Computed values

Compound & Space group & Case & Method & Remark & Result & experiment \\
\hline
Pt$_3$Cu$_3$Ga$_2$ & Pmmm, no. 47 & on the lattice of Ag3Cu3Ga2 & HSE & - & elastic Debye temperature θ$_D$ 237.9 K & - \\
ScTiRu & P-62m, no. 189 & - & PET-OMat-S (machine-learned potential) & - & G$_{VRH}$ 30.08 GPa; isotropic Young's modulus in the Voigt–Reuss–Hill (VRH) scheme 83.30 GPa; single-crystal elastic constant C11 164.7 GPa; single-crystal elastic constant C12 98.99 GPa; single-crystal elastic constant C13 107.5 GPa; single-crystal elastic constant C33 130.9 GPa & - \\
RuRhCo$_2$Al$_4$ & I4/mmm, no. 139 & -1.5% biaxial strain in the (001) plane & r²SCAN & - & ε$_⊥$ (normal to the (001) plane) 1.036 % & - \\
zirconium disilicide & P6$_2$22, no. 180 & - & DFT-LDA & - & density of states within about 0.2 eV of the Fermi energy 0.428 states/eV per atom & - \\
Y2NiZnO6 & R-3 & - & DD-RSH-CAM & - & calculated energy band gap 3.33 eV & - \\
Pb$_2$SnZnSe$_4$ & Pm, no. 6 & - & GGA-PBEsol & - & calculated energy band gap 0.86 eV & - \\
NaCl-type neptunium monotelluride & - & - & GGA-PBEsol & - & density of states within about 0.2 eV of the Fermi energy 4.194 states/eV per atom; Fermi-surface average of v$_F$ 0.856 10⁵ m/s; degree of spin polarisation around E$_F$ 89.76 %; G$_{VRH}$ 30.53 GPa; isotropic Young's modulus in the Voigt–Reuss–Hill (VRH) scheme 79.41 GPa; single-crystal elastic constant C11 198.9 GPa & - \\
SrLu$_2$HfO$_6$ & R-3, no. 148 & - & HSE & - & calculated minimum direct band gap 5.715 eV; directional harmonic mean hole mass ⟨1/m$_h$*⟩⁻¹ 3.175 m0 & - \\
ordered Cs$_{0.5}$K$_{0.5}$NbO$_3$ & Amm2, no. 38 & - & MS0 & - & atomic volume 14.9 A^3/atom & - \\
Ta$_3$Ti$_4$ & I4/mmm, no. 139 & - & r²SCAN & doubtful: it relaxed to a cell whose proportions differ from the given one's by over 8% & single-crystal elastic constant C33 174.7 GPa; single-crystal elastic constant C44 31.41 GPa; VRH Poisson's ratio 0.416; v$_L$ (polycrystal) 4.177 km/s; S-wave velocity of the polycrystalline material 1.582 km/s; elastic Debye temperature θ$_D$ 206.0 K & - \\
Na3Ag3As2 & R-3m & - & PET-OMat-S (machine-learned potential) & - & bulk modulus 30 GPa & - \\
ordered Hf$_{0.5}$Zr$_{0.5}$O$_2$ & Cmmm, no. 65 & - & DFT-LDA & doubtful: it includes the strain energy of another functional's geometry & formation energy from the elements -3.84 eV atom⁻¹ & - \\
211 MAX phase Ta$_2$AlC & - & at 5 GPa & r²SCAN & - & atomic volume 13.9 A^3/atom & - \\
C$_{17}$H$_{13}$F$_3$O$_5$S & P-1, no. 2 & - & rVV10 & - & atomic volume 10.1 A^3/atom & volume 10.85 Å³/atom (273 K, diffraction) \\
Mn$_2$Ge & P6$_3$/mmc, no. 194 & +2.25% biaxial strain in the (0001) plane & GGA-PBEsol & - & atomic volume 12.6 A^3/atom & - \\
TaCoIr & Cmcm, no. 63 & on the lattice of TaCoNi & HSE & - & calculated energy band gap 0.00 eV & - \\